intermetallic PdFeZn₂ [P4/mmm] (same cell size and shape as PdPtZn₂) was studied in rVV10, where its mean density of states in a window of roughly ±0.2 eV centred on EF equals 0.767 states/eV per atom, its mean carrier speed at the Fermi energy equals 3.302 10⁵ m/s, its spin polarisation near the Fermi level equals -45.39 % and its highest spin moment of any atom equals 2.489 μB.
Within DFT-PBEsol, BiSbO₄ [Cmmm] (-0.8% (001) biaxial strain) is found to have an εs of 21.4. As measured, unstrained BiSbO4 (C2/c) has a static permittivity of 20.1 (powder, dielectric measurement at 1 MHz).
Within DFT-r2SCAN, Hf₄ZrCN₄ [Imm2] is found to have a maximum first-shell C–neighbour separation r_max of 2.295 angstrom.
Within GFN1-xTB (tight binding), 3C-GeC (under uniaxial strain of +3.6% in the [111] direction) is found to have an energy difference ΔE with respect to the unstrained lattice of 14.84 meV/atom and a σ_uniaxial (tensile > 0) of 10.42 GPa.
fluorite-type PtGa₂ [Fm-3m] was studied in DFT-PBE, where its atomic volume equals 18.3 Å³/atom. Measurements on it find a volume of 17.21 Å³/atom (diffraction).
Within MACE-MPA-0 (machine-learned potential), CSi5N8 [R-3m] is found to have an arithmetic mean of the Voigt and Reuss shear moduli of 166.5 GPa, an E_Hill of 420.3 GPa, an elastic stiffness constant C11 of 623.8 GPa, an elastic stiffness constant C12 of 153.9 GPa, an elastic stiffness constant C13 of 106.5 GPa and an elastic stiffness constant C33 of 672.0 GPa.
NbW₂CN₂ [P-6m2] (under uniaxial strain of +1.2% in the [0001] direction) was studied in DFT-PBEsol, where its mean density of states in a window of roughly ±0.2 eV centred on EF equals 0.298 states/eV per atom.
Within DFT-PBEsol, the lead zirconium titanium oxide Pb₂ZrTiO₆ [I4mm] is found to have an atomic volume of 13.3 Å³/atom.
Within DFT (LDA), V3MoO6 [R3] (remark: doubtful) is found to have a mean density of states in a window of roughly ±0.2 eV centred on EF of 0.378 states/eV per atom and a spin polarisation near the Fermi level of 13.03 %.
the scandium aluminum nitride Sc₄AlN₅ [C2/m] was studied in DFT-PBE, where its Debye temperature from elastic wave velocities equals 878.5 K.
calcite-type MnCO₃ (-0.5% (10-10) biaxial strain) was studied in DFT-PBE, where its calculated electronic band gap equals 2.36 eV.
Within DFT-r2SCAN, GaP [R-3m] is found to have an E − EWZ of 139.7 meV/atom.
intermetallic CoAuCuIn [F-43m] (-1.2% (110) biaxial strain) was studied in DFT (LDA) (remark: doubtful), where its average in-plane stress (tensile positive) equals -3.624 GPa.
Sr₃Co₂Se₅Cl₂ [I4/mmm] was studied in revTPSS, where its mean density of states in a window of roughly ±0.4 eV centred on EF equals 0.547 states/eV per atom.
Ag [Fm-3m] was studied in TPSS (remark: doubtful: it includes the strain energy of another functional's geometry), where its energy with respect to the hexagonal close-packed structure equals -2.20 meV/atom.
the neodymium manganese silicide NdMn₂Si₂ [I4/mmm] (uniaxial strain ∥ [001]: +2%, transverse dimensions constant) was studied in PET-OMat-S (machine-learned potential), where its energy difference ΔE with respect to the unstrained lattice equals 3.651 meV/atom and its σ_uniaxial (tensile > 0) equals 3.396 GPa.
AlPS4 [P-42c] (+2% biaxial strain in the (001) plane) was studied in PBE+D3(BJ), where its lowest q = 0 optical phonon frequency ν_opt (minus sign if imaginary) equals 70.72 cm-1.
PdNi3Sn4 [Pm] was studied in PW91 (remark: doubtful: it includes the strain energy of another functional's geometry), where its enthalpy of formation equals -0.25 eV atom⁻¹.
Within DFT-PBEsol, the lead titanium tin oxide Pb₃Ti₂SnO₉ [Pm] (+2% (001) biaxial strain) is found to have an atomic volume of 13.2 Å³/atom.
Within DFT-PBEsol, Ti2N [P-3m1] is found to have a mean density of states in a window of roughly ±0.2 eV centred on EF of 1.079 states/eV per atom, a mean carrier speed at the Fermi energy of 2.080 10⁵ m/s, a Drude ħω_p (rms average over x, y and z) of 3.952 eV, an unscreened plasma energy in the basal plane of 3.807 eV, a c-axis Drude plasma frequency of 4.227 eV and a directionally averaged resistivity–mean free path product of 7.699 10⁻¹⁶ Ω m².
the cesium gold selenide CsAuSe [Cmcm] ((001) biaxial strain, ε∥ = +2.25%, ε⊥ = 0) was studied in DFT-PBEsol (remark: without LO-TO splitting), where its top zone-centre optical mode equals 232 cm-1.
Within PBE+D3(BJ)-ATM+SOC, the scandium aluminum nitride ScAlN₂ [P-6m2] (same cell size and shape as InAlN₂) is found to have a calculated electronic band gap of 1.40 eV.
IrSn2 [Fm-3m] was studied in DFT-PBEsol, where its ρ_calc equals 11.15 g/cm³, its ⟨dNN⟩ equals 2.749 angstrom, its unit-cell edge length a equals 6.349 angstrom and its mean distance between the iridium site and the 8 closest atoms equals 2.749 angstrom. Experiment gives it a = 6.34 Å (fluorite, 298 K).
Au7Pd3Sn2Bi3 [P3m1] (on the lattice of Au7In3Sn2Bi3) was studied in DFT-PBE, where its mean density of states in a window of roughly ±0.4 eV centred on EF equals 0.414 states/eV per atom.